Simulation summary

According to HSE, monoclinic Mg₃Zn₃S₂Se₄ [Cm] (ε_[010] = -1%, uniaxial) has a unit-cell parameter a of 15.01 angstrom, a cell parameter along the b axis of 4.020 angstrom, a unit-cell parameter c of 9.664 angstrom, a calculated density of 3.827 g/cm3, a nearest-neighbor distance averaged over all atoms of 2.429 angstrom and a smallest first-neighbour distance of selenium of 2.452 angstrom.

At the r²SCAN level, trigonal NbWMo [P3m1] shows a unit-cell parameter a of 4.522 angstrom, a unit-cell parameter c of 2.777 angstrom, a calculated density of 12.59 g/cm3 and a nearest-neighbor distance averaged over all atoms of 2.762 angstrom.

According to r²SCAN, MgZnSe2 [P-4m2] (+2.25% biaxial strain in the (001) plane) has a unit-cell parameter a of 4.186 angstrom, a unit-cell parameter c of 5.664 angstrom, a calculated density of 4.142 g/cm3, a nearest-neighbor distance averaged over all atoms of 2.509 angstrom, a smallest first-neighbour distance of magnesium of 2.566 angstrom and a maximum first-shell bond length around magnesium of 2.566 angstrom.

At the r²SCAN level, ZnHgSe2 [Cm] (-1% uniaxial strain along [001]) shows a unit-cell parameter a of 15.46 angstrom, a cell parameter along the b axis of 4.178 angstrom, a unit-cell parameter c of 7.197 angstrom, a calculated density of 6.804 g/cm3, a nearest-neighbor distance averaged over all atoms of 2.509 angstrom and a smallest first-neighbour distance of selenium of 2.435 angstrom.

Measurements on VNi2 (Immm) find a = 2.559, b = 3.549, c = 7.641 Å (diffraction, on the paper's own axes). At the r²SCAN level, Pt2Mo-type VNi₂ [Immm] (-1.6% isotropic strain within the (010) plane) shows a unit-cell parameter a of 2.463 angstrom, a cell parameter along the b axis of 3.608 angstrom, a unit-cell parameter c of 7.416 angstrom, a calculated density of 8.485 g/cm3, a nearest-neighbor distance averaged over all atoms of 2.454 angstrom and a smallest first-neighbour distance of nickel of 2.454 angstrom.

At the r²SCAN level, cubic TiV₂Ru [F4̄3m] (at 6 GPa) shows a unit-cell parameter a of 5.992 angstrom, a calculated density of 7.745 g/cm3, a nearest-neighbor distance averaged over all atoms of 2.594 angstrom, a smallest first-neighbour distance of vanadium of 2.594 angstrom, a maximum first-shell bond length around vanadium of 2.594 angstrom and a ΔV/V_0 of -2.678 %.

According to r²SCAN, orthorhombic LaCuAuGe₂ [F222] has a unit-cell parameter a of 6.102 angstrom, a cell parameter along the b axis of 6.111 angstrom, a unit-cell parameter c of 10.48 angstrom, a calculated density of 9.255 g/cm3, a nearest-neighbor distance averaged over all atoms of 2.682 angstrom and an average bond length from Cu to its 4 closest atoms of 2.557 angstrom.

In experiments on GaSe (hexagonal, P63/mmc), the density is 5.03 g/cm³. According to HSE06+D3, gamma′-GaSe has a unit-cell parameter a of 3.771 angstrom, a unit-cell parameter c of 24.49 angstrom, a calculated density of 4.913 g/cm3, a nearest-neighbor distance averaged over all atoms of 2.451 angstrom, a smallest first-neighbour distance of gallium of 2.442 angstrom and a maximum first-shell bond length around gallium of 2.460 angstrom.

According to r²SCAN, monoclinic CdInGaSe₂Te₂ [C2] (at 3 GPa) has a unit-cell parameter a of 8.358 angstrom, a cell parameter along the b axis of 11.19 angstrom, a unit-cell parameter c of 5.993 angstrom, a calculated density of 5.801 g/cm3, a nearest-neighbor distance averaged over all atoms of 2.522 angstrom and a smallest first-neighbour distance of gallium of 2.415 angstrom.

At the r²SCAN level, Zn2YSi2 [P4/mmm] shows a unit-cell parameter a of 3.991 angstrom, a unit-cell parameter c of 5.444 angstrom, a calculated density of 5.281 g/cm3, a nearest-neighbor distance averaged over all atoms of 2.540 angstrom and an average bond length from Zn to its 8 closest atoms of 2.684 angstrom.

At the r²SCAN level, Ba2MgBi2 [Cmc21] shows a unit-cell parameter a of 5.013 angstrom, a cell parameter along the b axis of 18.75 angstrom, a unit-cell parameter c of 8.641 angstrom, a calculated density of 5.863 g/cm3 and a nearest-neighbor distance averaged over all atoms of 3.201 angstrom.

According to GGA-PBEsol, CaTa2O6 [C2/m] (remark: doubtful) has a unit-cell parameter a of 9.962 angstrom.

At the r²SCAN level, MgHgS2 [R3m] (at 3 GPa) shows a unit-cell parameter a of 4.047 angstrom, a unit-cell parameter c of 19.62 angstrom, a calculated density of 5.171 g/cm3, a nearest-neighbor distance averaged over all atoms of 2.442 angstrom, a smallest first-neighbour distance of mercury of 2.520 angstrom and a maximum first-shell bond length around mercury of 2.525 angstrom.

Experiment gives MgCO3 (R-3c) a = 4.634, c = 15.019 Å and a density of 3 g/cm³ (magnesite, 288 to 293 K). According to r²SCAN, magnesite (MgCO3) [R-3c] has a unit-cell parameter a of 4.634 angstrom, a unit-cell parameter c of 14.89 angstrom, a calculated density of 3.033 g/cm3, a nearest-neighbor distance averaged over all atoms of 1.450 angstrom, a smallest first-neighbour distance of carbon of 1.289 angstrom and a maximum first-shell bond length around carbon of 1.289 angstrom.

According to r²SCAN, rhombohedral Mg₅SSeTe₃ [R3m] has a unit-cell parameter a of 4.377 angstrom, a unit-cell parameter c of 53.93 angstrom, a calculated density of 3.425 g/cm3, a nearest-neighbor distance averaged over all atoms of 2.625 angstrom, a smallest first-neighbour distance of sulfur of 2.444 angstrom and a maximum first-shell bond length around sulfur of 2.603 angstrom.

At the r²SCAN level, orthorhombic Al₅P₄As [Imm2] shows a unit-cell parameter a of 3.899 angstrom, a cell parameter along the b axis of 19.49 angstrom, a unit-cell parameter c of 5.509 angstrom, a calculated density of 2.647 g/cm3 and a nearest-neighbor distance averaged over all atoms of 2.377 angstrom.

At the HSE level, monoclinic RbKAg₂Te₂ [C2/m] shows a unit-cell parameter a of 8.339 angstrom, a cell parameter along the b axis of 4.818 angstrom, a unit-cell parameter c of 10.11 angstrom, a calculated density of 4.868 g/cm3, a nearest-neighbor distance averaged over all atoms of 3.103 angstrom and an average bond length from K to its 12 closest atoms of 3.691 angstrom.

According to GGA-PBEsol, trigonal MgLaCo₂P₂ [P3̄m1] has a unit-cell parameter a of 3.972 angstrom, a unit-cell parameter c of 6.708 angstrom, a calculated density of 6.213 g/cm3 and a nearest-neighbor distance averaged over all atoms of 2.418 angstrom.

At the r²SCAN level, trigonal Ga₃P₂Sb [P3m1] shows a unit-cell parameter a of 4.014 angstrom, a unit-cell parameter c of 9.872 angstrom, a calculated density of 4.737 g/cm3 and a nearest-neighbor distance averaged over all atoms of 2.402 angstrom.

According to r²SCAN, cubic SrCaAgBi [F4̄3m] has a unit-cell parameter a of 7.841 angstrom, a calculated density of 6.124 g/cm3 and a nearest-neighbor distance averaged over all atoms of 3.395 angstrom.

At the HSE level, monoclinic Tl₂In₃P₃S₃ [Pm] shows a unit-cell parameter a of 5.899 angstrom, a cell parameter along the b axis of 4.139 angstrom, a unit-cell parameter c of 12.40 angstrom, a calculated density of 5.170 g/cm3, a nearest-neighbor distance averaged over all atoms of 2.499 angstrom and a β angle of the conventional unit cell of 90.35 deg.

At the r²SCAN level, tetragonal MoCo [P4/mmm] (-1% isotropic strain within the (001) plane) shows a unit-cell parameter a of 2.599 angstrom, a unit-cell parameter c of 3.707 angstrom, a calculated density of 10.27 g/cm3, a nearest-neighbor distance averaged over all atoms of 2.599 angstrom, a smallest first-neighbour distance of molybdenum of 2.599 angstrom and a maximum first-shell bond length around molybdenum of 2.610 angstrom.

According to r²SCAN, rhombohedral Ge₉C [R3m] (ε_[0001] = +1.6%, uniaxial) has a unit-cell parameter a of 3.874 angstrom, a unit-cell parameter c of 48.32 angstrom, a calculated density of 5.280 g/cm3, a nearest-neighbor distance averaged over all atoms of 2.320 angstrom, a smallest first-neighbour distance of germanium of 1.999 angstrom and a maximum first-shell bond length around germanium of 2.487 angstrom.

At the r²SCAN level, Ir2PdIn3 [P4/mmm] shows a unit-cell parameter a of 3.081 angstrom, a unit-cell parameter c of 10.73 angstrom, a calculated density of 13.62 g/cm3, a nearest-neighbor distance averaged over all atoms of 2.806 angstrom and an average bond length from In to its 12 closest atoms of 2.906 angstrom.